At the r²SCAN level, 1T-PdSe2 (+2.25% shear strain between [0001] and [1-100]) shows a density of states within about 0.2 eV of the Fermi level of 0.371 states/eV per atom, a mean Fermi velocity of 5.058 10⁵ m/s, an energy relative to the unstrained cell of 0.477 meV/atom and a shear stress of 0.294 GPa.
At the PBEsol+SOC level, Mg2GaGe (Amm2) shows a density of states within about 0.2 eV of the Fermi level of 0.215 states/eV per atom and a mean Fermi velocity of 8.291 10⁵ m/s.
At the HSE12 level, orthorhombic intermetallic NbCuNi6 (Cmmm) shows a density of states within about 0.2 eV of the Fermi level of 0.274 states/eV per atom.
According to r²SCAN+D3(BJ), tetragonal Cu2ZnSiO4 (I-4) has a density of states within about 0.2 eV of the Fermi level of 0.538 states/eV per atom.
According to PBEsol+SOC, LaAl2Si2 (P-3m1) (+3% biaxial strain in the (0001) plane) has a density of states within about 0.2 eV of the Fermi level of 0.382 states/eV per atom.
At the LDA level, rhombohedral palladium sulfide (Pd3S2) (R32) shows a density of states within about 0.2 eV of the Fermi level of 0.322 states/eV per atom.
According to PBEsol, CaTiNi2 (P4/mmm) has a density of states within about 0.2 eV of the Fermi level of 0.705 states/eV per atom, a mean Fermi velocity of 3.225 10⁵ m/s, a shear modulus (Hill average) of 40.57 GPa, a Young's modulus (Hill average) of 106.2 GPa, an elastic constant C11 of 142.9 GPa and an elastic constant C12 of 77.84 GPa.
At the revTPSS level, Ti2ZnN MAX phase shows a density of states within about 0.2 eV of the Fermi level of 0.533 states/eV per atom.
According to rMS-RPBEl, cubic V3Si has a density of states within about 0.2 eV of the Fermi level of 1.510 states/eV per atom.
According to LAK, orthorhombic Si7C (Amm2) (on the lattice of Ge7C) has a density of states within about 0.2 eV of the Fermi level of 0.025 states/eV per atom.
At the r²SCAN level, trigonal vanadium chromium carbide (VCrC) (P3m1) (on the lattice of HfCrC) shows a density of states within about 0.2 eV of the Fermi level of 0.691 states/eV per atom and a mean Fermi velocity of 2.713 10⁵ m/s.
Experimentally, unstrained Co2B (tetragonal I4/mcm) has an ordered moment of 0.76 μB (for Co, magnetization). According to optB88-vdW, tetragonal cobalt boride (Co2B) (I4/mcm) (+1.6% biaxial strain in the (001) plane) has a density of states within about 0.2 eV of the Fermi level of 1.146 states/eV per atom, a spin polarisation near the Fermi level of -51.03 % and a largest spin moment on one atom of 0.934 μB.